{"compound": "rhombohedral MgCd2Zn2S5", "space_group": "R3m, #160", "system": "pressure: 6 GPa", "method": "WC", "volume [Å³ per atom]": 20.7}
{"compound": "InScSTe2", "system": "atomically thin sheet", "method": "HSE06", "remark": "doubtful", "electron affinity [eV]": 4.47}
{"compound": "tetragonal RbAu4In2", "space_group": "I4/mcm, #140", "system": "uniaxial [001] strain of +0.8%", "method": "PET-MAD-S 1.6 (machine-learned potential)", "volume [Å³ per atom]": 24.0, "expt.": "unstrained RbAu4In2 (I4/mcm): volume = 23.06 Å³/atom (293 K, diffraction)"}
{"compound": "KO4Cl", "space_group": "F-43m", "system": "at 1.5 GPa", "method": "PBE", "calculated band gap [eV]": 5.29, "expt.": "KO4Cl (Pnma) at ambient pressure: band gap = 6.0 eV (approximate value)"}
{"compound": "cubic As", "space_group": "Pm-3m, #221", "method": "PBE+D3(BJ)", "volume [Å³ per atom]": 19.5, "expt.": "As (R-3m): volume = 21.30 Å³/atom (4 K, diffraction)"}
{"compound": "tetragonal Ba3ZrTi2O9", "space_group": "P4/mmm, #123", "system": "biaxial ε_∥ = -1%, (001) plane", "method": "PBE", "calculated smallest direct gap [eV]": 1.994}
{"compound": "orthorhombic HfZr2VN4", "space_group": "Pmm2, #25", "system": "uniaxial [010] strain of -2.4%", "method": "PET-OMat-S (machine-learned potential)", "volume [Å³ per atom]": 11.2}
{"compound": "monoclinic MgSn5O6", "space_group": "Cm, #8", "system": "uniaxial [010] strain of +2.4%", "method": "CHGNet 0.3.0 (machine-learned potential)", "volume [Å³ per atom]": 20.1}
{"compound": "orthorhombic Ga2BP3", "space_group": "Imm2, #44", "system": "biaxial ε_∥ = -1.5%, (001) plane", "method": "RPBE", "electron effective mass [electron masses]": 0.30}
{"compound": "monoclinic InGaN2", "space_group": "Cm, #8", "system": "+1.8% shear deformation between [100] and [010]", "method": "PBEsol", "mean distance to the nearest neighbour [Å]": 1.998, "shortest distance from Ga to its first shell of neighbours [Å]": 1.923, "longest distance from Ga to its first shell of neighbours [Å]": 2.015}
{"compound": "CdCoF4", "space_group": "P4/mmm", "method": "LDA", "formation energy [eV per atom]": -1.97}
{"compound": "tetragonal AlGe2TaO6", "space_group": "P4/mmm, #123", "system": "pressure: 20 GPa", "method": "PBEsol", "calculated band gap [eV]": 1.13}
{"compound": "rhombohedral TiTaCo8Cu2", "space_group": "R3m, #160", "system": "uniaxial [0001] strain of -2%", "method": "PBEsol", "lattice constant a [Å]": 4.627, "lattice constant c [Å]": 22.10, "density [g/cm³]": 10.06, "mean distance to the nearest neighbour [Å]": 2.399, "shortest distance from Cu to its first shell of neighbours [Å]": 2.637, "longest distance from Cu to its first shell of neighbours [Å]": 2.833}
{"compound": "tetragonal GeAs2S2Te2", "space_group": "I-4m2, #119", "system": "constrained to the GeSb2S2Te2 lattice", "method": "LDA", "density of states within about 0.2 eV of the Fermi level [states/eV per atom]": 0.616}
{"compound": "NbWS4", "space_group": "Cm", "method": "GFN1-xTB (tight binding)", "volume [Å³ per atom]": 16.3}
{"compound": "VSe2", "system": "atomically thin sheet", "method": "LDA", "mean distance to the nearest neighbour [Å]": 2.436, "height between the outermost atoms [Å]": 3.145, "lattice constant a [Å]": 3.223, "mean distance from the Se site to its 3 nearest neighbours [Å]": 2.436}
{"compound": "Ta5Hf3C8", "space_group": "R-3m", "method": "rev-vdW-DF2", "density of states within about 0.4 eV of the Fermi level [states/eV per atom]": 0.263}
{"compound": "monoclinic Pb6S3SeTe2", "space_group": "C2/m, #12", "system": "uniaxial [100] strain of -1.6%", "method": "PET-OMAD-S (machine-learned potential)", "volume [Å³ per atom]": 28.5}
{"compound": "tetragonal IrAl2", "space_group": "P4/mmm, #123", "system": "uniaxial [110] strain of +0.5%", "method": "LDA", "calculated band gap [eV]": 0.00}
{"compound": "rhombohedral AuSnTeSe", "space_group": "R3m, #160", "method": "PET-OMat-S (machine-learned potential)", "shear modulus (Hill average) [GPa]": 13.33, "Young's modulus (Hill average) [GPa]": 37.03, "elastic constant C11 [GPa]": 76.86, "elastic constant C12 [GPa]": 48.63, "elastic constant C13 [GPa]": 44.31, "elastic constant C33 [GPa]": 70.61}
{"compound": "orthorhombic AuAlHf2O6", "space_group": "Pmm2, #25", "system": "pressure: 5 GPa", "method": "PBEsol", "remark": "doubtful", "lattice constant c [Å]": 4.008, "mean distance from the Hf site to its 5 nearest neighbours [Å]": 2.009}
{"compound": "TaNbN2", "space_group": "P-6m2", "method": "r²SCAN", "remark": "doubtful", "density of states within about 0.2 eV of the Fermi level [states/eV per atom]": 0.047}
{"compound": "orthorhombic W2MoO9", "space_group": "Cmmm, #65", "system": "biaxial ε_∥ = +3%, (010) plane", "method": "PBEsol", "volume [Å³ per atom]": 15.7}
{"compound": "orthorhombic Sb2WO6", "space_group": "Aea2, #41", "method": "PBEsol", "longest distance from Sb to its first shell of neighbours [Å]": 2.308}